PBEsol predicts that HfRuSrBaO₆ (F4̄3m, cubic) has a calculated bandgap of 0.0 eV.
PBE+D3 gives Ag3Zn3Ge2 (Pmm2) a calculated bandgap of 0.0 eV.
PBEsol predicts that NbRuSr₂O₆ (P4/mmm, tetragonal) (uniaxial [001] strain of +2%) has a calculated bandgap of 0.0 eV.
HSE06@PBE gives Al₂Ga₃As₂Sb₃ (Imm2, orthorhombic) a calculated bandgap of 1.0 eV.
PBEsol predicts that ZrHfGe₂O₈ (I4̄m2, tetragonal) (-1.5% (001) biaxial strain) has a calculated bandgap of 4.3 eV.
r2SCAN gives ScNb3 (P2/m) a calculated bandgap of 0.0 eV.
LDA gives β-K2SO4-type Ba₂SiO₄ a calculated bandgap of 4.8 eV.
WC predicts that BiSb (Fm3̄m, cubic) has a calculated bandgap of 0.0 eV.
PBE gives PdAgSi₂ (Cmcm, orthorhombic) a calculated bandgap of 0.0 eV.
r2SCAN predicts that cementite (Fe₃C) (uniaxial [001] strain of +2%) has a calculated bandgap of 0.0 eV. When unstrained Fe3C (Pnma) is measured, the band gap is 0 eV (a metal, no gap).
GLLB-SC predicts that SnO (Pmn2₁, orthorhombic) (uniaxial [001] strain of +1%) has a calculated bandgap of 2.4 eV. In the lab, unstrained SnO (P4/nmm) shows a band gap of 0.7 eV.
PBE+SOC gives rock-salt NbC (Fm-3m) (+1.6% biaxial strain in the (001) plane) a calculated bandgap of 0.0 eV. Experiment gives unstrained NbC (NaCl type, Fm-3m) a band gap of 0 eV (a metal, no gap).
HSE06 predicts that perovskite CdCsF₃ has a calculated bandgap of 5.4 eV.
HSE06@PBE gives AlGaSb₂ (R3m, rhombohedral) a calculated bandgap of 0.8 eV.
LDA gives Sc₂Ge₂Te₅ (P3̄m1, trigonal) (+0.75% (0001) biaxial strain) a calculated bandgap of 0.6 eV.
PBE+D3(BJ) gives PbSiAs₂ (R3m, rhombohedral) (-1.5% (0001) biaxial strain) a calculated bandgap of 0.0 eV.
PBEsol gives β-W a calculated bandgap of 0.0 eV. In experiments on it, the band gap is 0 eV (β, a metal, no gap).
GW (G₀W₀@PBE) gives zinc-blende AlAs (F4̄3m, cubic) (P = 2 GPa) a calculated bandgap of 2.0 eV. In the lab, AlAs (F-43m) at ambient pressure shows a band gap of 2.2 eV (0 K).
r2SCANh+D4+SOC predicts that CaS (Fm3̄m, cubic) (with the lattice vectors of CaSe) has a calculated bandgap of 3.7 eV. Experiment gives unstrained CaS (Fm-3m) a band gap of 4.43 eV (roughly, an indirect gap between Γ and X, at an unstated temperature).
PBE predicts that Ga₃AlIn₄N₇P (Pm, monoclinic) (+4.5% (001) biaxial strain) has a calculated bandgap of 0.0 eV.
PBE0+D3(BJ)-ATM predicts that Zn₂CdMg₂Te₅ (Imm2, orthorhombic) has a calculated bandgap of 3.0 eV.
r2SCAN gives an atomically thin sheet of Hf₃S₂Se₂Te₂ a calculated bandgap of 0.0 eV.
PBEsol gives Cd₄SrS₅ (R3̄m, rhombohedral) (P = 1.5 GPa) a calculated bandgap of 0.8 eV.
HSEsol gives an atomically thin sheet of YCl₃ a calculated bandgap of 6.5 eV.
GW (G₀W₀@PBE) predicts that In₄Se₃S (P3m1, trigonal) has a calculated bandgap of 1.0 eV.
PBEsol predicts that Pb₆S₅Se (P3̄m1, trigonal) has a calculated bandgap of 0.2 eV.
r2SCAN+rVV10 predicts that CdI2-type FeBr₂ (uniaxial [112̄0] strain of +1%) has a calculated bandgap of 0.0 eV.
HSE06 gives ScBN₂ (P3m1, trigonal) (with the lattice vectors of AlBN₂) a calculated bandgap of 2.8 eV.
HSE06@PBE gives Ba₂PCl (R3̄m, rhombohedral) (ε = +1.6% along [112̄0], all other strain components zero) a calculated bandgap of 1.8 eV.
LDA gives P-AuBr (+1.2% (001) biaxial strain) a calculated bandgap of 1.4 eV.
PBEsol gives tetragonal WSi₂ (uniaxial [110] strain of +2.4%) a calculated bandgap of 0.0 eV. Measurements on WSi2 (hexagonal, P6222) find a band gap of 0.4 eV (film, thermal gap from intrinsic region above 800 K, metastable phase, sheet resistivity vs temperature).
HSE06@PBE predicts that Cd2HgS3 (I-4m2) (remark: doubtful: the k-mesh, or the interpolation on it, may be too coarse) has a calculated bandgap of 1.4 eV.